| Formula | Symmetry | System | Functional | Remark | Result | measured |
|---|---|---|---|---|---|---|
| hexagonal niobium disilicide | - | - | r2SCAN | - | density of states within about 0.2 eV of the Fermi energy 0.351 states/eV per atom | - |
| monoclinic C5H8N4O4 | Cc | P = 4 GPa | r²SCAN+D3(BJ) | - | unit-cell parameter b 4.659 Å; c 9.510 Å; density 1.886 g/cm³; mean NN distance 1.116 Å; shortest N–X distance (X in the first shell) 1.009 Å; longest N bond length in the first coordination shell 1.052 Å | C5H8N4O4 (Cc): a = 16.047, b = 5.028, c = 10.388 Å (single crystal, 100 K, single-crystal X-ray diffraction, on the paper's own axes) |
| trigonal Sr2SI2 | P-3m1 | - | PET-OMat-S+D3(BJ) (machine-learned potential) | without LO-TO splitting | highest phonon wavenumber at q = 0 (without LO–TO splitting) 214 cm-1 | - |
| tetragonal NaCu2VS4 | P-42m | - | r²SCANh | - | calculated lowest direct band-gap energy E_dir 1.996 eV | - |
| rhombohedral BaPbBr | R-3m | - | r2SCAN | doubtful: it includes the strain energy of another functional's geometry | heat of formation -1.6 eV per atom | - |
| tetragonal Ba6MgAg | I4/mmm | - | r2SCAN | - | elastic tensor component C33 18.91 GPa; elastic tensor component C44 7.40 GPa; Poisson's ratio νH in the Hill approximation 0.238; polycrystalline longitudinal sound velocity 2.348 km s⁻¹; polycrystalline shear wave velocity 1.376 km s⁻¹; θD from the mean sound velocity 121.9 K | - |
| Ti2Sn | P63/mmc | -2.4% biaxial strain in the (10-10) plane | r2SCAN | - | density of states within about 0.2 eV of the Fermi energy 0.468 states/eV per atom; strain energy 16.92 meV/atom; direction-averaged in-plane stress σip (positive for tension) -6.429 GPa | - |
| orthorhombic C14H9I | Pnma | P = 1.5 GPa | LDA | doubtful | electron effective mass 1.63 m_e | - |
| Ta2Nb3 | I4/mmm | - | HSEsol | without LO-TO splitting | highest phonon wavenumber at q = 0 (without LO–TO splitting) 208 cm-1 | - |
| orthorhombic GaAlN2 | Pca2_1 | - | LDA | - | volume 11 Å³/atom | - |
| orthorhombic Ru6Zn5Sn | Cmmm | in the Ru6Al5Sn lattice | r2SCAN | - | mean NN distance 2.570 Å; mean distance between the Zn site and its first-shell neighbors 2.703 Å | - |
| hexagonal MnCrB4 | P6/mmm | - | PBEsol | - | volume 7 Å³/atom | - |
| orthorhombic LaScNb2Si2 | Ima2 | - | SevenNet-0 (machine-learned potential) | doubtful: it relaxed to a cell whose proportions differ from the given one's by over 8%; without LO-TO splitting | highest phonon wavenumber at q = 0 (without LO–TO splitting) 313 cm-1 | - |
| C4H6O2 | Fdd2 | at 4 GPa | r²SCAN+D3(BJ) | doubtful | hole effective mass (harmonic mean over directions) 1.944 m_e | - |
| rhombohedral RuCo3GeSi3 | R3 | -1% biaxial strain parallel to (0001) | PET-OMat-S (machine-learned potential) | - | strain energy 2.614 meV/atom; direction-averaged in-plane stress σip (positive for tension) -3.563 GPa | - |
| rhombohedral Al5NPAs3 | R3m | P = 3 GPa | HSE06 | - | volume change -3.103 % | - |
| KRuO3 | R-3 | +4.5% biaxial strain in the (0001) plane | r2SCAN | - | direction-averaged in-plane stress σip (positive for tension) 11.94 GPa | - |
| Ba2PbGeO6 | P4/mmm | - | SevenNet-l3i5 (machine-learned potential) | - | B0 109 GPa | - |
| β-SnSe | Cmcm | -3% biaxial strain in the (001) plane | AK13 | - | calculated VBM–CBM gap 0.6 eV | unstrained SnSe (orthorhombic GeS type, Pnma): band gap 0.9 eV |
| tetragonal LaZrPd6 | P4/mmm | -0.75% [100] uniaxial strain | HSE06 | - | calculated VBM–CBM gap 0.0 eV | - |
| trigonal AuCuBr6 | P-3 | - | PBEsol+DMFT | - | calculated VBM–CBM gap 0.0 eV | - |
| orthorhombic MgIr2C6 | Cmmm | - | MACE-MPA-0 (machine-learned potential) | - | heat of formation 1.9 eV per atom | - |
| hexagonal CuCNTe | P6_3mc | - | LDA | - | electron effective mass 0.68 m_e | - |
| orthorhombic Nb2Mn2FeAl | Cmcm | - | HISS | - | density of states within about 0.4 eV of the Fermi energy 0.482 states/eV per atom; near-EF spin polarization 17.88 %; maximum site-projected spin moment 3.413 Bohr magnetons | - |
| hexagonal arsenic monoselenide | P6_3/mmc | P = 4.5 GPa | HSE06+D3(BJ) | doubtful: it includes the strain energy of another functional's geometry | enthalpy with the Cmc21 phase taken as zero 419.5 meV/atom | - |
| Ni7CuN2 | P4/mmm | on the lattice of Mn7CuN2 | MVS | - | calculated VBM–CBM gap 0.0 eV | - |
| BaZnHgGa2 | Imm2 | - | PBEsol | - | B0 53 GPa | - |
| orthorhombic RuCuAl | Imma | - | r2SCAN | - | longest Ru bond length in the first coordination shell 2.995 Å | - |
| trigonal WZr2S2Se4 | P3m1 | - | rev-vdW-DF2 | - | calculated VBM–CBM gap 0.0 eV | - |
| orthorhombic La2NiLiSi4 | Amm2 | - | PET-OMat-S (machine-learned potential) | - | lowest zone-center optical phonon frequency (negative if imaginary) -81.67 cm-1 | - |
| tetragonal Au2InAsSe4 | I-4 | - | r2SCAN | - | electron effective mass 0.25 m_e | - |
| trigonal TiVCSi | P-3m1 | -0.8% [0001] uniaxial strain | AM05 | - | density of states within about 0.2 eV of the Fermi energy 0.420 states/eV per atom; strain energy 0.631 meV/atom; uniaxial stress σ (positive in tension) -2.263 GPa | - |